At the AM05 level, Cu<sub>12</sub>Sb<sub>4</sub>S<sub>13</sub> tetrahedrite shows a lattice constant a of 10.203 Å. When it is measured, a = 10.34 Å (tetrahedrite).
According to QSGW with the vertex, omeiite (OsAs<sub>2</sub>) (space group #58) (on the r2SCAN structure) has a computed minimum direct band gap of 1.31 eV.
At the optB86b-vdW level, La2Zr2O7 (space group Fd-3m) shows a compression modulus of 165 GPa. In the lab, it shows a bulk modulus of 171 GPa (pyrochlore, 298 K, value for fully dense material, ultrasonic pulse-echo).
According to rev-vdW-DF2, cerussite (lead carbonate) has a formation enthalpy of -1.48 eV/atom. In the lab, it shows a formation enthalpy of -699.1 kJ/mol (orthorhombic, 298 K).
According to r2SCAN+rVV10, Ca(OH)2 (space group P-3m1) has an atomic volume of 10.5 Å³ per atom. Experimentally, it has a volume of 10.96 Å³/atom (298 K, diffraction).
At the revPBE level, lanthanum oxybromide (space group #129) (remark: it relaxed far from the starting structure) shows a formation enthalpy of -2.90 eV/atom.
According to revPBE+D3, matlockite-type lead fluorobromide has a single-crystal elastic constant C33 of 49.5 GPa, a single-crystal elastic constant C44 of 20.0 GPa and a single-crystal elastic constant C66 of 29.4 GPa.
According to optB88-vdW, β-Ga2O3 (space group C2/m) has an aggregate shear modulus of 70.6 GPa, an isotropic Young's modulus of 185 GPa, an orientation-averaged Poisson's ratio of 0.309, a single-crystal elastic constant C11 of 216 GPa, a single-crystal elastic constant C12 of 112 GPa and a single-crystal elastic constant C13 of 121 GPa. When it is measured, the shear modulus is 88 GPa (β, 298 K, Voigt average of measured single-crystal stiffnesses), the Young's modulus is 261 GPa (β, single crystal, thin suspended crystal, nanomechanical resonator) and the Poisson's ratio is 0.295 (β, single crystal).
At the r2SCAN+D3 level, cubic Hf3N4 (space group I-43d) shows an atomic volume of 10.7 Å³ per atom. Experiment gives it a volume of 10.75 Å³/atom (diffraction).
At the BLYP level, double perovskite TaAlCa<sub>2</sub>O<sub>6</sub> shows a lattice constant a of 5.440 Å, a lattice parameter b of 5.521 Å, a lattice parameter c of 9.442 Å and a unit-cell angle β of 125.04 °.
At the BLYP level, Ru<sub>2</sub>CeSi<sub>2</sub> (space group #139) shows a single-crystal elastic constant C33 of 147 GPa, a single-crystal elastic constant C44 of 60.7 GPa and a single-crystal elastic constant C66 of 98.9 GPa. In experiments on it, the C33 is 121.5 GPa (tetragonal ThCr2Si2-type, 300 K, elastic constants reported in earlier work).
At the revPBE+D3 level, marcasite-type ruthenium diantimonide (space group #58) shows a formation enthalpy of -0.30 eV/atom. Measurements on RuSb2 (Pnnm) find a formation enthalpy of -50.39 kJ/mol, or -0.1741 eV/atom (powder, high-temperature direct synthesis calorimetry).